Task: estimate the PET-MAD-S 1.6 (machine-learned potential) result for PbFCl (space group P63/mmc) (-0.5% uniaxial strain along [0001]).
Answer: volume 21.2 Å³ per atom
As measured, unstrained PbFCl (P4/nmm) has a volume of 20.31 Å³/atom (diffraction).

Task: estimate the PW91 result for trigonal BaCd2P2 (space group P-3m1, trigonal) (+1% biaxial strain in the (11-20) plane).
Answer: hole mass (harmonic mean over directions) 0.160 m_e

Task: estimate the DFT (PBEsol) result for orthorhombic Y2PF3 (space group Cmmm, orthorhombic).
Answer: bulk modulus 67 GPa

Q: What does SevenNet-l3i5 (machine-learned potential) give for tetragonal AuLi2AsS4 (space group P-42m, tetragonal)?
A: The volume is 22.0 Å³ per atom.

Q: What does DFT (PBE) give for monoclinic ordered Sn1.5GeSi0.5N4 (space group Pm, monoclinic) (+1.5% uniaxial strain along [100], other dimensions held)?
A: The mean distance to the nearest neighbour is 1.901 Å, the shortest distance from N to its first shell of neighbours is 1.762 Å and the longest distance from N to its first shell of neighbours is 2.061 Å.

Task: estimate the PET-OMAD-S (machine-learned potential) result for hexagonal NbC (space group P63/mmc, hexagonal).
Answer: bulk modulus 285 GPa
In experiments on NbC (Fm-3m), the bulk modulus is 296 GPa.

Task: estimate the DFT (PBE) result for cubic FeNi2O4 (space group Fd-3m, cubic) (+1.6% biaxial strain in the (001) plane, other dimensions held) (remark: doubtful).
Answer: density of states within about 0.4 eV of the Fermi level 0.854 states/eV per atom, energy relative to the unstrained cell 6.186 meV/atom and mean in-plane stress, positive in tension 6.519 GPa

Q: What does DFT (PBE) give for orthorhombic Si2CGe (space group Pmn21, orthorhombic) (-2.25% biaxial strain in the (001) plane, other dimensions held) (remark: doubtful)?
A: The energy relative to the unstrained cell is 13.72 meV/atom.

Task: estimate the HSE06@PBE result for a freestanding sheet of ordered Sn0.5Si0.5SSe (+2.4% biaxial strain in its plane) (remark: doubtful).
Answer: electron affinity 5.46 eV

Q: What does r2SCAN+D3(BJ) give for high quartz (SiO2) (+1.5% uniaxial strain along [1-100], other dimensions held)?
A: The mean electron effective mass is 0.52 electron masses.
When SiO2 (amorphous) is measured, the electron mass is 0.5 m_e (film, tunnelling effective mass, thermally grown thin oxide, Fowler-Nordheim tunnelling).

Q: What does RPBE give for LiBaAs (space group P-6m2) (-1.2% biaxial strain in the (0001) plane)?
A: The calculated smallest direct gap is 0.744 eV.

Q: What does DFT (PBE) give for orthorhombic SrZnOTe (space group Cmcm, orthorhombic)?
A: The calculated band gap is 1.35 eV.

Q: What does DFT (PBEsol) give for cubic ordered ZnTe0.75S0.25 (space group P-43m, cubic) (-2.4% biaxial strain in the (001) plane)?
A: The density is 5.611 g/cm³, the mean distance to the nearest neighbour is 2.453 Å, the shortest distance from Te to its first shell of neighbours is 2.591 Å, the longest distance from Te to its first shell of neighbours is 2.597 Å and the strain normal to the (001) plane is 2.660 %.

Q: What does PBE0@PBE give for B-Ta2O5?
A: The calculated band gap is 5.70 eV.
In experiments on Ta2O5 (phase not stated), the band gap is 3.9 eV.

Task: estimate the DFT-LDA result for orthorhombic PbZrO3 (space group Amm2, orthorhombic).
Answer: calculated band gap 2.59 eV

Task: estimate the r2SCAN+D3(BJ) result for NbW2MoSe8 (space group Pmm2).
Answer: lattice constant a 3.342 Å, lattice constant b 12.92 Å, lattice constant c 5.787 Å, density 7.895 g/cm³, mean distance to the nearest neighbour 2.535 Å and shortest distance from W to its first shell of neighbours 2.522 Å

Q: What does LAK give for a freestanding sheet of ZrSnS2Se2 (+2% uniaxial strain along a shortest lattice vector, other dimensions held) (remark: doubtful)?
A: The electron affinity is 6.18 eV.

Task: estimate the DFT (PBEsol) result for hexagonal VMo2CrN4 (space group P-6m2, hexagonal) (+1.8% shear strain between [11-20] and [0001]).
Answer: mean distance to the nearest neighbour 2.044 Å, shortest distance from Cr to its first shell of neighbours 1.995 Å and longest distance from Cr to its first shell of neighbours 2.037 Å

Task: estimate the PBE+U result for monoclinic RbAg3Fe4F12 (space group Pm, monoclinic).
Answer: net magnetic moment 0.00 μB per atom

Q: What does DFT-LDA give for ZnCl2 (space group R-3m)?
A: The lowest optical phonon at the zone centre (negative if imaginary) is 144.7 cm⁻¹.

Task: estimate the PET-MAD-S 1.6 (machine-learned potential) result for hexagonal Ba2Cu2CS (space group P-6m2, hexagonal).
Answer: bulk modulus 58 GPa

Task: estimate the DFT (PBE) result for CdHgZnTe3 (space group P3m1) (-0.8% uniaxial strain along [11-20]).
Answer: calculated band gap 0.00 eV

Q: What does DFT (PBEsol) give for tetragonal TaNb2Co3 (space group P4/mmm, tetragonal) (spins alternating (100) planes)?
A: The density of states within about 0.4 eV of the Fermi level is 1.077 states/eV per atom, the largest spin moment on one atom is 0.116 μB and the energy relative to the ferromagnetic start is -101.6 meV per Co atom.

Task: estimate the PET-OMat-S (machine-learned potential) result for rhombohedral Ga3B2As5 (space group R3m, rhombohedral).
Answer: volume 19.7 Å³ per atom

Q: What does PBE+D3(BJ) give for monoclinic ordered Bi2S1.5Te1.5 (space group Cm, monoclinic) (+2.4% biaxial strain in the (100) plane)?
A: The hole mass (harmonic mean over directions) is 0.357 m_e, the energy relative to the unstrained cell is 7.450 meV/atom and the mean in-plane stress, positive in tension is 1.664 GPa.

Task: estimate the DFT-LDA result for orthorhombic Nb2CuAl (space group Pmmm, orthorhombic) (+1% biaxial strain in the (001) plane, other dimensions held) (remark: doubtful).
Answer: mean Fermi velocity 3.418 10⁵ m/s

Task: estimate the PET-OMAD-S (machine-learned potential) result for theta-Al2O3 (+4.5% shear strain between [010] and [100]).
Answer: energy relative to the unstrained cell 7.288 meV/atom and shear stress 5.549 GPa

Q: What does r2SCAN meta-GGA give for orthorhombic Na2Si2O5 (space group Ccc2, orthorhombic)?
A: The mean electron effective mass is 0.52 electron masses.

Q: What does PBE+D3(BJ) give for Janus SnSSe (space group P3m1, trigonal) (+2.4% biaxial strain in the (0001) plane, other dimensions held)?
A: The lowest optical phonon at the zone centre (negative if imaginary) is 137.8 cm⁻¹.

Q: What does r2SCAN meta-GGA give for CoPt2NiGe4 (space group Pm) (-1.6% uniaxial strain along [100])?
A: The longest distance from Pt to its first shell of neighbours is 3.048 Å and the mean transverse strain is 0.699 %.

Q: What does r2SCAN meta-GGA give for rhombohedral NiPd (space group R-3m, rhombohedral) (on the lattice of NiCu)?
A: The density of states within about 0.2 eV of the Fermi level is 0.783 states/eV per atom, the mean Fermi velocity is 4.573 10⁵ m/s, the spin polarisation near the Fermi level is -59.56 % and the largest spin moment on one atom is 0.810 μB.

Q: What does SevenNet-0 (machine-learned potential) give for orthorhombic TlAg2I3 (space group Cmcm, orthorhombic) (remark: without LO-TO splitting)?
A: The highest zone-center phonon frequency is 134 cm⁻¹.